DFT results

According to WC, tetragonal Ba₂NbTiO₆ (space group P4/mmm) has a calculated E_g of 0.0 eV.
According to DFT-PBE, MgO (at 10 GPa) has a calculated E_g of 5.1 eV. Measurements on MgO (Fm-3m) at ambient pressure find a band gap of 7.8 eV.
At the PBE0 level, tetragonal Ag₂La₂Si₃O₁₀ (space group I4/mmm) (cell parameters taken from Na₂La₂Si₃O₁₀) shows a calculated E_g of 3.6 eV.
At the GW (G0W0@PBE) level, cubic SrSnO₃ (space group Pm-3m) shows a calculated E_g of 3.0 eV. When SrSnO3 (perovskite, Pnma) is measured, the optical gap is 4.06 eV.
According to rVV10, monoclinic ordered W₀.₂₅Mo₀.₇₅O₃ (space group Pm) (biaxially strained by -2.4% in the (001) plane) has a calculated E_g of 1.1 eV.
At the DFT-PBEsol level, rhombohedral ordered Hg₀.₅Zn₀.₅Se (space group R3m) (biaxially strained by -2% in the (0001) plane) shows a calculated E_g of 0.0 eV.
At the AM05 level, a nanosheet of Zr₂P₂ClBr (strained +1% along both in-plane axes) shows a calculated E_g of 0.2 eV.
According to r2SCAN+rVV10, trigonal ReMoSe₂S₂ (space group P3m1) has a calculated E_g of 0.0 eV.
At the PBE+D3(BJ) level, orthorhombic BiSbS₂I₂ (space group Pmn2₁) shows a calculated E_g of 1.6 eV.
According to PBE+D3, GaAlAsSb (space group Pmm2) (-1.5% uniaxial strain along [100]) has a calculated E_g of 0.2 eV.
At the HSE03 level, monoclinic MgCd₂Se₃ (space group P2₁) (uniaxial [010] strain of +1%, laterally clamped) shows a calculated E_g of 2.0 eV.
At the DFT (LDA) level, Heusler LiPd₂Ge (space group Fm-3m) shows a calculated E_g of 0.0 eV. In experiments on LiPd2Ge (Fm-3m), the band gap is 0 eV (a metal, no gap).
At the DFT-PBE level, tetragonal ordered Hf₀.₅Zr₀.₅O₂ (space group P-4m2) (+2.4% uniaxial strain parallel to [001]) shows a calculated E_g of 4.4 eV.
According to DFT-HSE06, monoclinic Hf₂ZrTiS₈ (space group P2/m) (+3% uniaxial strain parallel to [010]) has a calculated E_g of 1.1 eV.
According to DFT-HSE06, cubic Pb₂FeNbO₆ (space group Fm-3m) (collinear AFM, moments changing sign from one (111) plane to the next) has a calculated E_g of 3.4 eV. When PbFe0.5Nb0.5O3 (perovskite, Cm) is measured, the band gap is 2.67 eV (ceramic).
At the DFT-PBE level, TiVO4 (space group Pmc21) (+2% biaxial strain in the (001) plane, other dimensions held) shows a calculated E_g of 0.0 eV.